Calculated properties

formula	symmetry	system	functional	remark	result	lab value
rock-salt NaCl	Fm-3m	(110) face, 7.9 Å film	PBEsol	-	electron affinity 1.94 eV	NaCl (Fm-3m): electron affinity 0.5 eV (single crystal, from Ag vacuum threshold minus Ag contact barrier, internal photoemission threshold)
tetragonal Bi2Pd	-	two-dimensional crystal, 1 layer	PBE+D3(BJ)	-	mean distance to the nearest neighbour 2.962 Å; height between the outermost atoms 3.716 Å; lattice constant a 3.263 Å	-
Pd2Ni3	C2/m	-	PBE	-	net magnetic moment 0.54 μB/atom	-
Ga3AsSb2	I-4m2	(100) face, 8.5 Å film	r²SCAN+D4	doubtful: it includes the strain energy of another functional's geometry	surface energy 0.69 J/m2	-
CdZn5Te2SSe3	Cm	-	PET-OMAD-S (machine-learned potential)	-	bulk modulus 56 GPa	-
RhCo2	P-3m1	(10-10) face, 4.5 Å film	PBEsol	-	density of states within about 0.2 eV of the Fermi level 1.444 states/eV per atom; spin polarisation near the Fermi level -29.89 %; largest spin moment on one atom 1.871 μB	-
KMgP	P4/nmm	strontium replacing potassium (Sr(K)), 1 in 8	PBEsol	doubtful	net spin moment of the cell 0.259 μB; largest spin moment on one atom 0.016 μB	-
Cs4CdAsP	R3m	-	r2SCAN	-	lattice constant a 6.300 Å; lattice constant c 28.78 Å; density 3.777 g/cm³; mean distance to the nearest neighbour 3.132 Å; shortest distance between two atoms 2.396 Å	-
Fe2SeTe	P-6m2	(11-20) face, 6.0 Å film	PBE	-	surface energy 0.53 J/m2	-
LaCuOSe	P4/nmm	(100) face, 8.0 Å film	HSE06	-	calculated smallest direct gap 2.350 eV	bulk LaCuOSe (P4/nmm): band gap 2.8 eV (direct)
GdPtBi	F-43m	-	PBE	-	lattice constant a 6.792 Å	a = 6.68 Å (single crystal, X-ray diffraction)
InGa4As3Sb2	Cm	(010) face, 6.3 Å film	LDA	doubtful: it includes the strain energy of another functional's geometry	surface energy 0.70 J/m2	-
FeCu4Al5	P4/mmm	(101) face, 5.7 Å film	LDA	doubtful: it includes the strain energy of another functional's geometry	surface energy 1.99 J/m2	-
In2AsSb	Cm	-	PBE	-	density of states within about 0.2 eV of the Fermi level 0.415 states/eV per atom	-
SnO2	-	phosphorus replacing oxygen (P(O)) in a sheet, 12.5% P	r2SCAN	-	net spin moment of the cell 1 μB; largest spin moment on one atom 0.321 μB	-
MnFe3	Cmmm	(010) surface, 6.0 Å film	r2SCAN	-	density of states within about 0.2 eV of the Fermi level 1.014 states/eV per atom; spin polarisation near the Fermi level -61.25 %; largest spin moment on one atom 3.537 μB	-
NbW2S5Se	Cm	-	PBE+D3(BJ)	-	lattice constant a 12.07 Å; lattice constant b 3.233 Å; lattice constant c 9.560 Å; density 7.173 g/cm³; mean distance to the nearest neighbour 2.423 Å; β of the conventional cell 119.7 °	-
AgCoO2	R-3m	(11-20) face, 8.5 Å film	r2SCAN	-	calculated smallest direct gap 0.609 eV	-
Ga2ScAl3B2N8	Cm	-	MACE-MPA-0 (machine-learned potential)	-	bulk modulus 194 GPa	-
Ti4GeSi7	C2	aluminum replacing silicon (Al(Si)) (site 5 of 5), 14.3% Al	PBE	-	density of states within about 0.4 eV of the Fermi level 0.448 states/eV per atom	-
Sn2Si4C5Ge	Pm	-	PBE	-	density of states within about 0.4 eV of the Fermi level 0.091 states/eV per atom	-
Cd2SSe	R3m	-	HSE06	-	calculated smallest direct gap 1.595 eV	-
Ag3Sn	-	(100)-cut slab, about 7 Å thick, with Au for the outermost Ag	SCAN	doubtful	density of states within about 0.2 eV of the Fermi level 0.334 states/eV per atom	-
In2Ga3As4Sb	Cm	(010) face, 6.3 Å film	PBEsol	-	surface energy 0.61 J/m2	-
Bi3SbTe3Se3	-	two-dimensional crystal	SCAN	doubtful: it includes the strain energy of another functional's geometry	formation energy -0.19 eV/atom	-
B6AsN5	P31m	-	PBEsol	-	mean electron effective mass 0.39 m_e	-
Al2PAs	P-4m2	neutral P vacancy, 64-atom cell	HSE06	-	net spin moment of the cell 1 μB	-
InGa2SbAs2	P3m1	(11-20) face, 4.3 Å film	PBE	-	calculated smallest direct gap 1.530 eV	-
Li2AgIn	F-43m	neutral vacant silver site (Va(Ag)), 32-atom cell	revTPSS	-	density of states within about 0.4 eV of the Fermi level 0.335 states/eV per atom	-
In2TeSe	-	sheet	PBE+D4	doubtful	ionization energy 5.42 eV	-
P	Cmce	neutral monovacancy (Va(P)), 24-atom cell	PBE+D3(BJ)	-	density of states within about 0.4 eV of the Fermi level 0.155 states/eV per atom	-
NaLiO8Cl2	Amm2	(010) surface, 10.2 Å film	HSE06@PBE	-	calculated smallest direct gap 7.393 eV	-